[r2SCAN] Pd2NiSn4 (R-3m), +1.5% uniaxial strain along [1-100]: volume per atom = 20.3 A^3/atom
[r2SCAN] La8AsP3Sb4 (I4/mmm): volume per atom = 32.0 A^3/atom
[AM05] Cd4AgAl3 (P4/mmm): volume per atom = 18.5 A^3/atom
[SevenNet-l3i5 (machine-learned potential)] V4CrCN4 (I4mm): volume per atom = 8.8 A^3/atom
[r2SCAN] VMoSi3C5 (P3m1): volume per atom = 11.0 A^3/atom
[PET-OMAD-S (machine-learned potential)] Pb5SO8 (P21/c), +1% biaxial strain in the (001) plane: volume per atom = 17.9 A^3/atom [measured: unstrained Pb5SO8 (P21/c): volume 17.52 Å³/atom (diffraction)]
[BEEF-vdW] VW8 (I4/mmm): volume per atom = 15.9 A^3/atom
[PET-OMat-S (machine-learned potential)] Sr4Se3 (R-3m): volume per atom = 35.3 A^3/atom
[PET-MAD-S 1.6+D3(BJ) (machine-learned potential)] W2MoS4Te2 (Cm), -2% uniaxial strain along [010]: volume per atom = 20.2 A^3/atom
[r2SCAN+SOC] HfRh4In2Si (P4/mmm), -2% biaxial strain in the (001) plane: volume per atom = 15.4 A^3/atom
[GFN1-xTB (tight binding)] InGa3BAs5 (R3m), at 4 GPa: volume per atom = 20.9 A^3/atom
[TPSS] In4GaAlAs6 (Cm): volume per atom = 27.1 A^3/atom
[MACE-MPA-0 (machine-learned potential)] SbP3 (R3): volume per atom = 22.7 A^3/atom
[r2SCAN+D3(BJ)] HfSnSe2Te2 (P3m1): volume per atom = 28.7 A^3/atom
[SCAN] PbTe (P6_3/mmc), -1% uniaxial strain along [0001]: volume per atom = 34.6 A^3/atom [measured: unstrained PbTe (Fm-3m): volume 33.73 Å³/atom (diffraction)]
[r2SCAN+rVV10] Ni2CuAl5 (Imm2): volume per atom = 13.0 A^3/atom